Calculated properties

When Gd2Cu2In in P4/mbm is calculated with r²SCAN, the average volume per atom is 21.6 Å^3/atom. When Pd5Pt2Au2 in P-1 is calculated with r²SCAN, the average volume per atom is 15.6 Å^3/atom. We ran r²SCAN+rVV10 on RbBePuSe3 in P21/m and found that its average volume per atom is 29.1 Å^3/atom. We ran r²SCAN on Cu2HgSnS4 in Pmn21 and found that its average volume per atom is 21.3 Å^3/atom. When NaRhO(AsO4) in C2/c is calculated with r²SCAN, the average volume per atom is 11.7 Å^3/atom. Experiment gives Pb2As3O6Cl (Pnma) a volume of 17.87 Å³/atom (diffraction). When Pb2As3O6Cl in Pnma is calculated with r²SCAN+rVV10, the average volume per atom is 17.5 Å^3/atom. When Ca2PbF8 in C2/m is calculated with r²SCAN, the average volume per atom is 14.3 Å^3/atom. When Ba8PdBi5 in I-4 is calculated with r²SCAN+rVV10, the average volume per atom is 41.1 Å^3/atom. When Y6Co2Zn in Immm is calculated with r²SCAN, the average volume per atom is 24.9 Å^3/atom. Experimentally, C10H8BrNO2 (P-1) has a volume of 10.94 Å³/atom (diffraction). We ran r²SCAN+rVV10 on C10H8BrNO2 in P-1 and found that its average volume per atom is 10.3 Å^3/atom. We ran r²SCAN on CrRh4CuGa2 in P4/mmm and found that its average volume per atom is 13.3 Å^3/atom. When CoNi3Al4 in P4/mmm is calculated with r²SCAN, the average volume per atom is 11.7 Å^3/atom. In the lab, HgV2O6 (Pbca) shows a volume of 11.81 Å³/atom (diffraction). We ran r²SCAN on mercury(II) metavanadate in Pbca and found that its average volume per atom is 11.7 Å^3/atom. We ran r²SCAN on MgTi4Se8 in C2/m and found that its average volume per atom is 22.2 Å^3/atom. We ran r²SCAN on Zn2InGaO5 in Cm and found that its average volume per atom is 11.8 Å^3/atom. We ran r²SCAN on NiPtAl2 in Fm-3m and found that its average volume per atom is 13.2 Å^3/atom. When ScHf4TaGe4 in P4/m is calculated with r²SCAN, the average volume per atom is 18.4 Å^3/atom. When Ga2TeSeS in Cc is calculated with r²SCAN+rVV10, the average volume per atom is 25.7 Å^3/atom. Experimentally, K2SnAs2S6 (P-3) has a volume of 25.59 Å³/atom (293 K, diffraction). We ran r²SCAN+rVV10 on K2SnAs2S6 in P-3 and found that its average volume per atom is 25.2 Å^3/atom. We ran r²SCAN on Nb2V2W3 in C2/m and found that its average volume per atom is 15.7 Å^3/atom. When RbFePdF6 in P312 is calculated with r²SCAN+U, the average volume per atom is 17.7 Å^3/atom. We ran r²SCAN on Ti2TaZnC in P4/mmm and found that its average volume per atom is 14.6 Å^3/atom. We ran r²SCAN on ordered Rb1.5K0.5MgH4 in P-3m1 and found that its average volume per atom is 20.3 Å^3/atom. We ran r²SCAN on Y2FeNiSi4 in Amm2 and found that its average volume per atom is 16.4 Å^3/atom.